DFT results

[r2SCAN+rVV10] Nb5Ni in Cmmm, at 10 GPa: volume per atom = 15.8 Å3/atom [observed: Nb5Ni (Fd-3m) at ambient pressure: volume 16.44 Å³/atom (diffraction)]
[r2SCAN50] In6NP4As in P3m1, at 1 GPa: volume per atom = 23.3 Å3/atom